Computed values

Calculations on CuHg2AlSe4 (space group I-42m) with HSE06 yield an atomic volume of 25 A^3/atom.
With GGA-PBEsol, we obtain for Pb₄Se₂STe (space group Pm) an atomic volume of 35 A^3/atom.
Calculations on VMoWC₃ (space group P-6) with r²SCAN yield an atomic volume of 10 A^3/atom.
With PET-OMat-S (machine-learned potential), we obtain for AlOsMoLi (space group F-43m) ((001)-plane biaxial strain: +1.2%) an atomic volume of 14 A^3/atom.
Calculations on In2Ga6Se7S (space group P3m1) with PET-MAD-S 1.6+D3(BJ) (machine-learned potential) yield an atomic volume of 25 A^3/atom.
With AM05, we obtain for Heusler Fe₂MnSi (uniaxial strain ε = +1.5% along [001]) an atomic volume of 10 A^3/atom. In experiments on unstrained Fe2MnSi (Fm-3m), the volume is 10.92 Å³/atom (diffraction).
With HISS, we obtain for ZnIr₂Sc₃ (space group P4/mmm) an atomic volume of 17 A^3/atom.
With r²SCAN, we obtain for Mg3RhCd2 (space group P4/mmm) an atomic volume of 18 A^3/atom.
Calculations on NiAs-type MgSe ((0001)-plane biaxial strain: +2%) with vdW-DF-C09 yield an atomic volume of 21 A^3/atom.
With revTPSS, we obtain for IrLaScSr₂ (space group P4/mmm) an atomic volume of 37 A^3/atom.
Calculations on AsSb3Se4Te2 (space group Pm) with r2SCAN+rVV10 yield an atomic volume of 28 A^3/atom.
With r2SCAN-L, we obtain for Cd₃S₂Te (space group P3m1) an atomic volume of 29 A^3/atom.
With rVV10, we obtain for ZrWS₂Se₂ (space group P3m1) an atomic volume of 22 A^3/atom.
With BEEF-vdW, we obtain for hcp Rb (space group P6₃/mmc) an atomic volume of 94 A^3/atom. Measurements on Rb (Im-3m) find a volume of 88.37 Å³/atom (77 K, diffraction).
Calculations on HfSe2 (space group R-3m) (+1.5% biaxial strain in the (0001) plane) with r2SCAN+D3(BJ) yield an atomic volume of 26 A^3/atom.
Calculations on Cd₂Pt₂La (space group I4/mmm) with r²SCAN yield an atomic volume of 22 A^3/atom.